DFT results

[PET-MAD-S 1.6 (machine-learned potential)] TaReSi4 in C2/m, (100) surface, 7.9 Å film: E_surf = 1.7 J/m^2
[DFT (PBE)] alpha-scandium(10-10) surface, 11.4 Å thick layer: electronic DOS in a window of about ±0.2 eV centered on the Fermi energy = 1.877 states/eV per atom
[SevenNet-0 (machine-learned potential)] Mg5Hg3 in P63/mcm, Hg_Mg⁰ (8-fold site), 32-atom cell, Hg-rich growth conditions: energy of formation = 0.1 eV
[GLLB-SC] PAsO4 in Pnma: calculated band gap = 7.7 eV
[DFT (PBEsol)] SnSi2Ge3 in P3m1, O_i⁰, periodic cell with 24 atoms: greatest distance moved by any host atom = 0.442 Å
[PBE+D3] romarchite (tin monoxide), nanosheet, 1 ML: electron affinity = 2.4 eV; vs experiment: SnO (P4/nmm): electron affinity 3.8 eV (printed film about 4 nm thick, UPS)
[HSE06@PBE] CdZnSe2(11-20) surface in R3m, 8.3 Å thick layer: E_vac − E_VBM = 6.3 eV
[DFT-LDA] InAlAs2 in P3m1, (11-20) surface, 10.4 Å film: calculated band gap = 1.2 eV
[PBE+D3(BJ)] As2Si3O9 in P63/m: directionally averaged hole effective mass (harmonic mean) = 3.140 m₀
[DFT (PBE)] titanium nitride, S_N, with 6.25% sulfur: electronic DOS in a window of about ±0.4 eV centered on the Fermi energy = 0.432 states/eV per atom
[DFT (PBEsol)] α-lead fluoride: mean atomic volume = 16 A^3/atom; vs experiment: volume 15.91 Å³/atom (diffraction)
[PBE+D3(BJ)] HfZrVTe6 in Cm: electronic DOS in a window of about ±0.2 eV centered on the Fermi energy = 0.585 states/eV per atom, spin polarization ratio near the Fermi energy = 56.91 %, largest on-site spin moment = 1.496 μB